DFT-PBEsol run on Cd₂Mg₂SSe₂Te (space group P1) finished: conduction-band effective mass = 0.15 mₑ
rVV10 run on Ir2CuAl6 (space group P-3m1) finished: mean atomic volume = 17 Å³ per atom
HSE06+D3(BJ) run on CSe₂V₂ (space group R3̄m) finished: mean density of states in a window of roughly ±0.2 eV centred on EF = 0.216 states/eV per atom
DFT-PBEsol run on Tl2NbIO6 (space group R3m) finished: mean electronic dielectric constant ε∞ = 6.103, orientationally averaged refractive index in the long-wavelength limit = 2.470, optical birefringence (extraordinary minus ordinary) = -0.218
mTASK run on Sr6SiO8 (space group Fm-3m) finished: calculated minimum direct band gap = 4.878 eV
DFT-PBEsol run on Br₄LiNaSr (space group Cm) finished: conduction-band effective mass = 0.35 mₑ
PBEsol+DMFT run on hexagonal CrSi₂, +3% uniaxial strain along [11-20] finished: largest screened d-shell local moment in the paramagnetic phase = 0.000 μ_B, highest instantaneous on-site magnetic moment of the d electrons = 1.812 μ_B
DFT-PBEsol run on BaI₆LaNa (space group P3) finished: low-frequency dielectric constant = 11
PET-OMat-S+D3(BJ) (machine-learned potential) run on BiGeSe₃ (space group R3̄), on the lattice of SiBiSe3 finished: min. optical phonon freq. at Γ (imag. as negative) = 24.11 cm⁻¹
DFT-PBEsol run on CsCuSe (space group Cmcm) finished: E_f = -0.7 eV per atom
DFT-HSE06 run on ordered Ba₀.₅Sr₀.₅Te (space group P4/mmm), +2% uniaxial strain along [001], other dimensions held finished: calculated band gap = 2.4 eV
DFT-PBEsol run on RbRhS2 (space group R-3m) finished: mean atomic volume = 20 Å³ per atom
DFT (LDA) run on CdO (space group Pm3̄n) finished: mean atomic volume = 19 Å³ per atom; vs experimental value: CdO (Fm-3m): volume 12.94 Å³/atom (diffraction)
DFT-PBEsol run on F₄NbRb₂ (space group I4/mmm) (remark: without LO-TO splitting) finished: ω_max(Γ) = 492 cm⁻¹
DFT-PBEsol run on CdMg₂S₃SeZn (space group Pm) finished: polycrystalline longitudinal sound velocity = 4.854 km/s, polycrystalline shear wave velocity = 2.325 km/s, ΘD (elastic) = 273.6 K
mTASK run on CaCsH₄Rb (space group I4mm) finished: directionally averaged hole effective mass (harmonic mean) = 1.831 mₑ
SG4 run on SrAl2S2Se2 (space group Cccm) finished: E_f = -1.3 eV per atom
vdW-DF2 run on Sn3H12GaN (space group R3m) finished: mean atomic volume = 16 Å³ per atom
PET-OMAD-S (machine-learned potential) run on Si₅Sn (space group P3m1) finished: B0 = 75 GPa
DFT-r2SCAN run on CuNi2Si (space group P4/mmm) finished: phonon-limited basal-plane resistivity at room temperature = 13.25 μΩ cm, c-axis resistivity due to electron-phonon scattering at room temperature = 7.261 μΩ cm, λe-ph = 0.287, electronic mean free path ℓ at room temperature = 8.791 nm
SevenNet-0 (machine-learned potential) run on MoRu₄Sc₃ (space group P4/mmm) (remark: without LO-TO splitting) finished: ω_max(Γ) = 290 cm⁻¹
DFT (LDA) run on SSe₅Te₂W₄ (space group P1) (remark: doubtful: it includes the strain energy of another functional's geometry) finished: ΔE_mix vs. Cm W₂S₃Te and Cm W₂Se₃Te = 3.917 meV atom⁻¹
DD-PBE0 run on BaCdOSe (space group P6₃mc), -0.75% biaxial strain in the (0001) plane finished: calculated minimum direct band gap = 2.965 eV
DFT-HSE06 run on AsIn₅N₂P₂ (space group R3m) finished: E_f = 0.0 eV per atom